First-principles data

We ran r2SCAN on rock-salt CsBr and found that its electron effective mass is 0.39 electron masses.
When HfZrGeSiS<sub>2</sub> (Pmm2) (1 + 1 superlattice) is calculated with PW91 (remark: doubtful: it includes the strain energy of another functional's geometry), the formation energy is -1.1 eV per atom.
When a sheet of HfSTe (two layers, parallel, Te over S) is calculated with LDA (remark: doubtful), the work function is 5.0 eV.
We ran PBEsol on Ca<sub>3</sub>La<sub>3</sub>Pb<sub>2</sub> (R-3m) (2 + 2 superlattice) and found that its formation energy is -0.4 eV per atom.
When MoTeSe (R3m) is calculated with PBE+D3(BJ), the volume is 22 Å³ per atom.
When LaScNb<sub>2</sub>O<sub>8</sub> (Cm) is calculated with PBEsol, the volume is 13 Å³ per atom.
We ran LDA on InScGaAlO<sub>6</sub> (R3) (1 + 1 superlattice) and found that its formation energy is -2.9 eV per atom.
When CdMgZn<sub>2</sub>Se<sub>2</sub>S<sub>2</sub> (P3m1) (4 + 4 superlattice) is calculated with PBEsol, the formation energy is -0.8 eV per atom.
We ran rSCAN on TiPdPtNiSi<sub>4</sub> (Pm) (1 + 1 superlattice) (remark: doubtful: the average over energy may be far from the value at the Fermi level itself, and can even change the other way) and found that its density of states within about 0.4 eV of the Fermi level is 0.469 states/eV per atom.
When AuBiPCl (R3m) is calculated with vdW-DF-cx (remark: doubtful: it includes the strain energy of another functional's geometry), the formation energy is 0.0 eV per atom.
We ran PBE+D3(BJ) on a freestanding sheet of InSbSeTe<sub>2</sub> (two layers, turned 180°, Te over Se) and found that its lattice constant a is 4.176 Å, its mean distance to the nearest neighbour is 2.931 Å, its height between the outermost atoms is 16.60 Å and its spacing of the two layers' centres is 9.796 Å.
We ran PBEsol on Ag<sub>2</sub>MnCoO<sub>4</sub> (P-3m1) (1 + 1 superlattice) (remark: doubtful) and found that its calculated band gap is 0.0 eV.
We ran LDA on a freestanding sheet of CdInAlS<sub>4</sub> (two layers, turned 180°, S over S) and found that its calculated smallest direct gap is 0.590 eV.
We ran PBE+D3(BJ) on Zn2STe (P3m1) (remark: doubtful: the gap is so narrow that the bands may be inverted) and found that its electron effective mass is 0.13 electron masses.
We ran PW91 on a freestanding sheet of ordered AlSe<sub>0.5</sub>S<sub>0.5</sub> (two layers, parallel, Se over Al) (remark: doubtful) and found that its ionization energy is 5.9 eV.
We ran PW91 on Ag<sub>5</sub>CuIn<sub>2</sub> (Pmm2) and found that its density of states within about 0.4 eV of the Fermi level is 0.323 states/eV per atom.
We ran B3LYP on CdZn<sub>3</sub>Se<sub>2</sub>Te<sub>2</sub> (P3m1) and found that its calculated band gap is 1.2 eV.
When LiTaNCl (P-6m2) is calculated with PET-MAD-S 1.6 (machine-learned potential), the volume is 13 Å³ per atom.
Measurements on Mn3Sn (P63/mmc) find an ordered moment of 3 μB (hexagonal, AB-stacked breathing kagome, for Mn, neutron diffraction). When Mn3Sn (P63/mmc) is calculated with r2SCAN, the density of states within about 0.4 eV of the Fermi level is 0.827 states/eV per atom, the spin polarisation near the Fermi level is -30.89 % and the largest spin moment on one atom is 3.106 μB.
When monoclinic InGaAl2P4 (Pm, No. 6) (1 + 1 superlattice) is calculated with PBEsol, the density is 3.498 g/cm³, the mean distance to the nearest neighbour is 2.379 Å, the lattice constant a is 6.456 Å, the lattice constant b is 3.922 Å, the lattice constant c is 6.795 Å and the β of the conventional cell is 90.10 °.
We ran PBE+rVV10L on a freestanding sheet of Bi<sub>2</sub>Se<sub>2</sub>Te (two layers, parallel, Se over Bi) and found that its ionization energy is 5.6 eV.
We ran SevenNet-l3i5 (machine-learned potential) on Co<sub>2</sub>PtCu (P2/m) and found that its shear modulus (Hill average) is 64.88 GPa, its Young's modulus (Hill average) is 176.9 GPa, its highest zone-centre vibration of the computed cell is 264.5 cm⁻¹, its Poisson's ratio (Hill average) is 0.364, its longitudinal speed of sound in a polycrystal is 4.921 km/s and its transverse speed of sound in a polycrystal is 2.278 km/s.
When Mo2As2O (R-3m) is calculated with BLYP, the volume is 22 Å³ per atom.
We ran rev-vdW-DF2 on Sn<sub>2</sub>Ge<sub>2</sub>SSe<sub>3</sub> (Pm) (4 + 4 superlattice) and found that its electron effective mass is 0.23 electron masses.